Calculated properties

crystal	space group	system	theory	remark	result	measured
cation-first Al3InAsSb3-on-Ga3InSb4 heterojunction at a strain of −2.2%	-	-	VASP (LAK)	positive if it keeps its carrier in the second material	valence band offset 0.543 eV; conduction band offset 0.147 eV	-
Bi4Sm2O9	P2	-	r2SCAN	4f moments left out	magnetic moment 0.0 μB/atom	-
Rh2KAs2	I4/mmm	(001) surface	r²SCAN+rVV10	-	surface energy 0.5 J/m2	-
PaTe2	P-3m1	-	PBEsol	-	volume 34 Å³/atom	-
LiIr3	Imm2	(010) surface	PBE	-	surface energy 2.1 J/m2	-
ThRu2	Fd-3m	-	r2SCAN	-	formation energy -0.3 eV/atom	formation enthalpy = -0.2995 eV/atom (high-temperature direct synthesis calorimetry)
CsHf2P3	P-3m1	(0001) surface	r²SCAN+rVV10	-	work function 1.5 eV	-
Si: silicon with 2 C and 1 Ni added, and 1 Si removed, structure b342d0	-	-	our DFT code (PBEsol)	-	energy from the start -2.28 eV	-
TaNaN2	R-3m	-	r2SCAN	-	density 8.10 g/cm³; energy above competing phases -166 meV/atom; cohesive energy 5.77 eV/atom	-
FeRu2Si	Fm-3m	double counting: fixed, kelvin: 600	PBEsol+DMFT at 600 K with a fixed double counting	-	magnetic ions' share of the states at the poorer edge of the gap by DMFT, taken as 0 if there is no gap or a wide band sets it 0.0 %	-
MoHfGe	Pnma	(103) surface	r2SCAN	-	work function 4.3 eV	-
Pb6HBr13	C2/m	-	r²SCAN+rVV10	-	formation energy -1.0 eV/atom	-